Computed values

| compound | symmetry | system | theory | remark | result | measured |
|---|---|---|---|---|---|---|
| MgPtO$_{2}$ | R$\bar{3}$m, #166 | +2% uniaxial strain along [11-20] | PBE | - | c-axis length 18.34 Å; ρ 8.882 g/cc; avg. NN distance r$_{NN}$ 1.965 Å; minimum first-shell distance around Pt 1.939 Å; d$_{max}$ from Pt to its first coordination shell 1.939 Å; mean transverse normal strain -0.572 % | - |
| Sr2RuSnO6 | I4/m | +2.4% uniaxial strain along [100] | PBE | not the ground state | c-axis length 8.150 Å; ρ 6.113 g/cc; avg. NN distance r$_{NN}$ 2.135 Å; minimum first-shell distance around O 1.969 Å; d$_{max}$ from O to its first coordination shell 2.106 Å; mean transverse normal strain -0.661 % | - |
| Pb$_{3}$MgSnS$_{5}$ | I4mm, #107 | +1% biaxial strain in the (100) plane | PBEsol | - | c-axis length 29.00 Å; ρ 6.300 g/cc; avg. NN distance r$_{NN}$ 2.703 Å; minimum first-shell distance around Sn 2.630 Å; d$_{max}$ from Sn to its first coordination shell 3.195 Å; ε$_{zz}$ (z normal to the (100) plane) -0.721 % | - |
| ordered W$_{0.2}$Mo$_{0.8}$ | I4/m, #87 | +0.5% biaxial strain in the (100) plane | LDA | - | c-axis length 3.128 Å; ρ 12.40 g/cc; avg. NN distance r$_{NN}$ 2.694 Å; minimum first-shell distance around Mo 2.693 Å; d$_{max}$ from Mo to its first coordination shell 2.711 Å; ε$_{zz}$ (z normal to the (100) plane) -0.419 % | - |
| ordered In$_{0.6}$Ga$_{0.4}$As | I$\bar{4}$m2, #119 | -0.5% biaxial strain in the (100) plane | PBE | - | c-axis length 29.98 Å; ρ 5.272 g/cc; avg. NN distance r$_{NN}$ 2.585 Å; minimum first-shell distance around Ga 2.520 Å; d$_{max}$ from Ga to its first coordination shell 2.533 Å; ε$_{zz}$ (z normal to the (100) plane) 0.327 % | - |
| YbH2 | Pnma | - | PBEsol | - | c-axis length 6.558 Å; ρ 9.058 g/cc; avg. NN distance r$_{NN}$ 2.233 Å; minimum first-shell distance around Yb 2.171 Å; d$_{max}$ from Yb to its first coordination shell 2.495 Å | a = 5.871, b = 3.561, c = 6.763 Å (diffraction, on the paper's own axes), density 8.09 g/cm³ (orthorhombic) |
| MnAs$_{2}$O$_{6}$ | P$\bar{3}$1m, #162 | -2.4% uniaxial strain along [11-20] | PBE | - | c-axis length 4.765 Å; ρ 5.148 g/cc; avg. NN distance r$_{NN}$ 1.891 Å; minimum first-shell distance around As 1.847 Å; d$_{max}$ from As to its first coordination shell 1.872 Å; mean transverse normal strain 0.771 % | unstrained MnAs2O6 (P-31m): a = 4.796, c = 4.692 Å (neutron powder diffraction) |
| Mn3Fe8Co | R32 | -1.5% uniaxial strain along [1-100] | PBEsol | - | c-axis length 23.21 Å; ρ 9.431 g/cc; avg. NN distance r$_{NN}$ 2.380 Å; minimum first-shell distance around Co 2.385 Å; d$_{max}$ from Co to its first coordination shell 2.435 Å; mean transverse normal strain 0.369 % | - |
| Al3PAs2 | I-4m2 | +0.75% uniaxial strain along [100] | LDA | - | c-axis length 16.64 Å; ρ 3.331 g/cc; avg. NN distance r$_{NN}$ 2.407 Å; minimum first-shell distance around Al 2.378 Å; d$_{max}$ from Al to its first coordination shell 2.439 Å; mean transverse normal strain -0.201 % | - |
| karelianite (vanadium sesquioxide) | - | -3% biaxial strain in the (10-10) plane | PBEsol | - | c-axis length 13.82 Å; ρ 5.430 g/cc; avg. NN distance r$_{NN}$ 1.921 Å; minimum first-shell distance around V 1.919 Å; d$_{max}$ from V to its first coordination shell 2.012 Å; ε$_{zz}$ (z normal to the (10$\bar{1}$0) plane) 3.671 % | unstrained V2O3 (corundum, R-3c): a = 4.952, c = 14.003 Å (single crystal, metallic phase); unstrained V2O3 (rhombohedral, R-3c): density 5.01 g/cm³ (X-ray density) |
| Cu2GaAlTe4 | I-4 | +1.2% uniaxial strain along [100] | PBE | - | c-axis length 12.09 Å; ρ 5.381 g/cc; avg. NN distance r$_{NN}$ 2.621 Å; minimum first-shell distance around Cu 2.602 Å; d$_{max}$ from Cu to its first coordination shell 2.604 Å; mean transverse normal strain -0.418 % | - |
| IrPtCoAl3 | P4mm | -1.6% uniaxial strain along [100] | PBEsol | - | c-axis length 9.634 Å; ρ 11.25 g/cc; avg. NN distance r$_{NN}$ 2.536 Å; minimum first-shell distance around Ir 2.579 Å; d$_{max}$ from Ir to its first coordination shell 3.061 Å; mean transverse normal strain 0.558 % | - |
| Cs$_{4}$MnAs$_{2}$Cl$_{12}$ | R$\bar{3}$m, #166 | +1.5% uniaxial strain along [1-100] | PBEsol | - | c-axis length 35.36 Å; ρ 3.527 g/cc; avg. NN distance r$_{NN}$ 2.645 Å; minimum first-shell distance around Cl 2.333 Å; d$_{max}$ from Cl to its first coordination shell 2.744 Å; mean transverse normal strain -0.332 % | - |
| Fe$_{5}$Pt$_{3}$Ni$_{2}$ | P4/mmm, #123 | -0.75% uniaxial strain along [100] | PBEsol | - | c-axis length 18.15 Å; ρ 13.08 g/cc; avg. NN distance r$_{NN}$ 2.541 Å; minimum first-shell distance around Ni 2.493 Å; d$_{max}$ from Ni to its first coordination shell 2.631 Å; mean transverse normal strain 0.194 % | - |
| Y$_{2}$AuAlTe$_{5}$ | P3m1, #156 | +2.4% biaxial strain in the (10-10) plane | rev-vdW-DF2 | - | c-axis length 17.51 Å; ρ 6.242 g/cc; avg. NN distance r$_{NN}$ 2.877 Å; minimum first-shell distance around Y 2.946 Å; d$_{max}$ from Y to its first coordination shell 3.252 Å; ε$_{zz}$ (z normal to the (10$\bar{1}$0) plane) -1.256 % | - |
| Pb$_{4}$SnS$_{3}$Se$_{2}$ | I4mm, #107 | +0.5% uniaxial strain along [100] | r²SCAN | - | c-axis length 30.29 Å; ρ 7.234 g/cc; avg. NN distance r$_{NN}$ 2.889 Å; minimum first-shell distance around Sn 2.736 Å; d$_{max}$ from Sn to its first coordination shell 3.268 Å; mean transverse normal strain -0.140 % | - |